Computed values

crystal & symmetry & case & theory & remark & result & experimental value \\
\hline
rock-salt TaC & - & -1% uniaxial strain along [111] & PET-OMat-S (machine-learned potential) & - & mean atomic volume 11.2 Å3/atom & unstrained TaC (Fm-3m): volume = 11.04 Å³/atom (diffraction) \\
GaVO2Se2 & P-6m2, #187 & on the lattice of InVO2Se2 & PBE+D3(BJ) & - & magnetization M 0.08 μB per atom & - \\
theta-TaN & P-6m2 & - & DFT (LDA) & doubtful: it includes the strain energy of another functional's geometry & E_form -1.60 eV/atom & TaN (phase not stated): formation enthalpy = -243.3 kJ/mol (298 K) \\
CdSnO2 & P4/nmm, #129 & - & r²SCAN+D3(BJ) & - & mean atomic volume 15.9 Å3/atom & - \\
HfTi7Si7Ge & Pm & - & TPSS & - & computed E_gap 0.00 eV & - \\
orthorhombic tridymite (SiO2) & C2221 & +1.5% uniaxial strain along [100] & DFT-PBE & - & cell parameter a 5.109 Å; cell length b 8.902 Å; theoretical density 2.084 g/cm^3; mean NN distance 1.621 Å; distance from silicon to the closest atom in its first coordination shell 1.616 Å; longest Si–neighbour distance in the first coordination sphere 1.627 Å & SiO2 (C2221): a = 5.034, b = 8.755, c = 8.212 Å (diffraction, on the paper's own axes); unstrained SiO2 (α-tridymite, C2221): density = 2.26 g/cm³ \\
beta-Si3N4 & P63/m, #176 & +2.25% biaxial strain in the (11-20) plane & DFT-PBEsol & without LO-TO splitting & maximum zone-center phonon frequency (no LO-TO splitting) 1005 cm-1 & unstrained Si3N4 (beta, P63/m): highest zone-centre phonon = 1045 cm⁻¹ (ceramic, 300 K, micro-Raman) \\
SbSeI & Pnma & - & PBE0@PBE & - & computed E_gap 2.58 eV & optical gap = 1.66 eV (single crystal, 300 K, optical transmission) \\
WMo2N3 & P-3m1, #164 & - & DFT (LDA) & - & N(E) within ~0.4 eV of EF 0.454 states/eV per atom & - \\
CeB6 & Pm-3m, #221 & - & DFT (r2SCAN) & - & maximum site-projected spin moment 0.776 μ_B & ordered moment = 0.7 μB (CaB6 type, for Ce, 1.3 K) \\
PbSnO2 & - & two-dimensional crystal, +0.5% uniaxial strain in its plane, at right angles to a shortest lattice vector & DFT (LDA) & - & electron affinity χ 2.49 eV & - \\
PTaF8 & Cmmm, #65 & - & PBE0@PBE & - & computed lowest direct bandgap 4.881 eV & - \\
La3YO6 & Cm, #8 & - & hybrid DFT (HSE06) & - & computed E_gap 5.41 eV & - \\
CeSb & Fm-3m & +2% biaxial strain in the (001) plane & TPSS & - & magnetization M 0.43 μB per atom & unstrained CeSb (field-aligned paramagnetic phase above the 1/3 plateau, Fm-3m): saturation moment per atom = 1 μB (single crystal, SQUID magnetometry) \\
TeP2 & P63/mmc & on the lattice of WP2 & DFT-PBE & without LO-TO splitting & maximum zone-center phonon frequency (no LO-TO splitting) 737 cm-1 & - \\
In4Te2SeS & P3m1, #156 & - & PBE0 & - & computed lowest direct bandgap 1.482 eV & - \\